alpha-SrSiO3 | SevenNet-0+D3(BJ) (machine-learned potential) | formation energy per atom: -3.1 eV/atom; vs experiment: formation enthalpy -390.6 kcal/mol, or -3.388 eV/atom
Ag1 Nb1 Zr2(110) slab (P4/mmm), 9.6 Å thick layer | HSE06 hybrid DFT | computed band gap Eg: 0.0 eV
Cs1 La1 Te2(11-20) slab (R-3m), 14.1 Å thick layer | DFT (PBEsol) | ionization energy: 4.2 eV
Ga1 Mg2 O6 Pt1 (R3), point defect V_O^0 (site 2 of 2), calculated in a cell of 40 atoms | DFT (PBEsol) | electronic DOS in a window of about ±0.4 eV centered on the Fermi energy: 0.397 states/eV per atom
Ba1 Br2 O6 (C2/c), point defect V_O^0 (site 2 of 3), calculated in a cell of 36 atoms | vdW-DF-cx | computed maximum gap around the Fermi energy: 2.648 eV | computed electronic gap between occupied and empty levels: 2.648 eV
Hf5Se6Te4 (Cm), sheet, 2 layers | r2SCAN+D3(BJ) | ionization energy: 5.0 eV
Mg2 O4 Si1 (Cmc21), point defect Cu_Si, site fraction 1/6 | HSEsol (remark: doubtful: the cell isn't fully relaxed) | computed maximum gap around the Fermi energy: 4.617 eV | computed electronic gap between occupied and empty levels: 1.578 eV | net spin magnetization integrated over the cell: 1 μB | highest spin moment of any atom: 0.525 μB; vs experiment: undoped Mg2 O4 Si1 (forsterite, Pnma): band gap 8.7 eV (300 K, normal-incidence specular reflectance)
ordered MoAs0.75P0.25 (Pm), point defect Si_As (site 1 of 3), site fraction 1/12 | HSE06 hybrid DFT | energy of substitution: 0.0 eV
Ge1 S2 (Fdd2), point defect C_Ge (site 2 of 2), site fraction 1/12 | r2SCAN meta-GGA | a: 10.78 angstrom | lattice parameter b: 22.53 angstrom | cell parameter along the c axis: 8.050 angstrom | average distance from the dopant site to its 4 nearest neighbors: 1.850 angstrom | change in cell volume per atom: -3.015 %
ordered Sn0.25Ge0.75O2 (C2/m), substitutional vanadium on the Ge site (site 2 of 2), site fraction 1/9 | HSE06 hybrid DFT | a: 8.953 angstrom | lattice parameter b: 5.920 angstrom | cell parameter along the c axis: 4.508 angstrom | average distance from the dopant site to its 6 nearest neighbors: 1.917 angstrom | change in cell volume per atom: 0.395 %
Se8 Ta1 W3 (Imm2), point defect W_Se^0 (site 1 of 4), 24-atom supercell, elemental reference states | rVV10 | energy of formation: 4.4 eV
YPdAl (Pnma), (001) surface, 15.3 Å film | HSE06 hybrid DFT (remark: doubtful: it includes the strain energy of another functional's geometry) | surface energy per unit area: 1.5 J/m²
Au1 Sn2 (C2/c) | r2SCAN+D3(BJ)-ATM | electronic DOS in a window of about ±0.4 eV centered on the Fermi energy: 0.397 states/eV per atom
Al4 Ca1 Mg8 (C2/m) | HSE03 | electronic DOS in a window of about ±0.4 eV centered on the Fermi energy: 0.358 states/eV per atom
Ge1 O4 Ti1 (I41/a) | vdW-DF3-opt2 | volume per atom: 10 Å³ per atom
Ge1 S1 Se2 Sn1 (P21) | rev-vdW-DF2 | volume per atom: 27 Å³ per atom
LiLa2TaO6 (R-3), (11-20) surface, 8.5 Å film | DFT (PBEsol) (remark: doubtful: the cells may differ in a second way, such as a distortion that only some of them made, so their differences needn't come from the stated change) | average nearest-neighbor distance: 2.006 angstrom | slab thickness between the outermost nuclei: 8.247 angstrom | minimum nearest-neighbour distance: 1.813 angstrom
As4 Cd2 Ge1 (Pnma), point defect Cu_Cd, site fraction 1/8 | r2SCAN+rVV10 (remark: doubtful: it includes the strain energy of another functional's geometry) | energy of substitution: 0.8 eV
Hf3 Si1(100) slab (I4/mmm), 8.2 Å thick layer | WC | electronic DOS in a window of about ±0.2 eV centered on the Fermi energy: 1.180 states/eV per atom
Mn1 Se4 Sn1 (C2/m), isolated sheet, number of layers: 1 | HSE06 hybrid DFT | ionization energy: 6.0 eV
Al1 Ca2 Zn3(010) slab (Cm), 8.9 Å thick layer | DFT-LDA (remark: doubtful: it includes the strain energy of another functional's geometry) | surface energy per unit area: 1.1 J/m²
Ga2 Mg1(0001) slab (P63/mmc), 6.8 Å thick layer | PET-OMAD-S (machine-learned potential) (remark: doubtful: the cells may differ in a second way, such as a distortion that only some of them made, so their differences needn't come from the stated change) | surface energy per unit area: 1.3 J/m²
I1 Si2 Te2 (P-1), point defect P_Si (next to 1 Si and 3 Te), site fraction 1/12 | rVV10 | a: 6.937 angstrom | lattice parameter b: 7.493 angstrom | cell parameter along the c axis: 7.690 angstrom | average distance from the dopant site to its 4 nearest neighbors: 2.572 angstrom | change in cell volume per atom: -1.084 %
I4 Mo1 O1 Tl1 (C2), isolated sheet, number of layers: 3 | HSE06 hybrid DFT (remark: not the ground state) | electron affinity (EA): 5.0 eV
Li2 S1(11-20) slab (P63/mmc), 9.7 Å thick layer | HSE06@PBE | computed smallest valence-to-conduction band gap at the same k-point: 4.197 eV
Hf2Zr3N5 (I4/mmm), (001) surface, 11.3 Å film | HSE06 hybrid DFT (remark: doubtful: it includes the strain energy of another functional's geometry) | surface energy per unit area: 1.6 J/m²
Ag7 Rh1 (Fm-3m), point defect Zn_Ag (next to 12 Ag), with 14.3% zinc | PBEsol+DMFT | highest long-lived on-site d-electron moment in the paramagnetic (PM) phase: 0.131 μB | largest instantaneous d-electron local moment: 1.122 μB
In1 Pd2 Zr1, (110)-cut slab, ~9 Å thick, outermost In replaced by Cd | HSE06 hybrid DFT | computed band gap Eg: 0.0 eV
Al1 Sn1 V6 (Pm-3), point defect Vac_Sn^0, calculated in a cell of 32 atoms | DFT-LDA (remark: doubtful: the average over energy may be far from the value at the Fermi level itself, and can even change the other way) | electronic DOS in a window of about ±0.4 eV centered on the Fermi energy: 1.554 states/eV per atom
At1 Bi1 (C2/m) | SG4 | computed maximum gap around the Fermi energy: 0.294 eV | computed electronic gap between occupied and empty levels: 0.294 eV
hexagonal Gd2O3 (P-3m1), (11-20) surface, 3.7 Å film | HSE06 hybrid DFT | computed band gap Eg: 3.7 eV; vs experiment: bulk Gd2O3 (Ia-3): band gap 5.4 eV (at an unstated temperature)
Mo1 S1 Se7 W3 (Pm), point defect V_Se^0 (site 3 of 7), 24-atom supercell, elemental reference states | MS-B86bl (remark: doubtful: it includes the strain energy of another functional's geometry) | energy of formation: 2.8 eV